HfTi₂NbN₄ (space group P4mm, No. 99) by DFT (PBEsol) -> volume 10.2 Å³/atom
silver (Ag) (space group R3̄m, No. 166), ε_[11̄00] = -1.5%, uniaxial by SCC-DFTB (tight binding) -> volume 19.2 Å³/atom; vs lab value: unstrained Ag (Fm-3m): volume 17.06 Å³/atom (diffraction)
hcp iridium (space group P6₃/mmc, No. 194), under biaxial strain of -2% in the (0001) plane by DFT (PBEsol) -> volume 13.8 Å³/atom; vs lab value: unstrained Ir (Fm-3m): volume 14.15 Å³/atom (diffraction)
SnTe2 (space group Fd-3m) by PET-OMat-S (machine-learned potential) -> volume 33.2 Å³/atom
Y₄As₂S₃ (space group P6̄m2, No. 187) by r2SCAN meta-GGA -> volume 25.5 Å³/atom
scheelite hafnium germanate by DFT (PBEsol) -> volume 10.3 Å³/atom; vs lab value: volume 10.34 Å³/atom (diffraction)
YAgO₂ (space group P6₃/mmc, No. 194) by DFT (PBEsol) -> volume 16.3 Å³/atom
zinc-blende GeC (space group F-43m), -0.75% biaxial strain in the (110) plane by GFN1-xTB (tight binding) -> volume 12.3 Å³/atom
KLiH2O2 (space group C2) by PBE+D3(BJ) -> volume 12.6 Å³/atom
Na2NiGeO4 (space group P-3m1) by PET-OMat-S (machine-learned potential) -> volume 13.4 Å³/atom
cubic zirconium trialuminide by DFT (PBE) -> volume 17.3 Å³/atom; vs lab value: ZrAl3 (I4/mmm): volume 17.34 Å³/atom (diffraction)
CoNiGe2 (space group Pmc21), -2% biaxial strain in the (100) plane by r2SCAN meta-GGA -> volume 12.8 Å³/atom
NaO₄I (space group I4₁/a, No. 88), ε_[110] = +2.4%, uniaxial by PW91 -> volume 15.2 Å³/atom; vs lab value: unstrained NaO4I (I41/a): volume 14.18 Å³/atom (diffraction)
ordered Si₀.₅Sn₀.₅ (space group P3̄m1, No. 164) by PET-MAD-S 1.6 (machine-learned potential) -> volume 27.0 Å³/atom
ReMoO₆ (space group P42₁2, No. 90) by MACE-MPA-0 (machine-learned potential) -> volume 13.9 Å³/atom
germanium-IV by r2SCAN meta-GGA -> volume 21.2 Å³/atom; vs lab value: Ge (Fd-3m): volume 22.63 Å³/atom (298 K, diffraction)
osbornite (titanium nitride) by revPBE -> volume 9.8 Å³/atom; vs lab value: volume 9.51 Å³/atom (diffraction)
Sc₅B₂N₇ (space group C2/m, No. 12) by DFT (PBEsol) -> volume 10.8 Å³/atom
PdAuSn₈ (space group C222, No. 21) by PET-OMAD-S (machine-learned potential) -> volume 24.1 Å³/atom
potassium hexafluorogermanate (K₂GeF₆) (space group P3̄m1, No. 164), ε_[0001] = -0.5%, uniaxial by MACE-MPA-0+D3(BJ) (machine-learned potential) -> volume 14.4 Å³/atom; vs lab value: unstrained K2GeF6 (P-3m1): volume 14.13 Å³/atom (diffraction)
Pb₂MgS₃ (space group P3̄m1, No. 164) by DFT-LDA -> volume 22.7 Å³/atom
hexagonal strontium manganite (space group P6₃/mmc, No. 194), under biaxial strain of -4.5% in the (0001) plane by DFT (PBE) (remark: not the ground state) -> volume 11.3 Å³/atom; vs lab value: unstrained SrMnO3 (P63/mmc): volume 11.64 Å³/atom (diffraction)
ordered GaP₀.₆Sb₀.₄ (space group R3m, No. 160) by r2SCAN meta-GGA -> volume 23.5 Å³/atom
CdHgSeTe (space group R3m, No. 160), under biaxial strain of +3% in the (0001) plane by PET-MAD-S 1.6 (machine-learned potential) -> volume 33.4 Å³/atom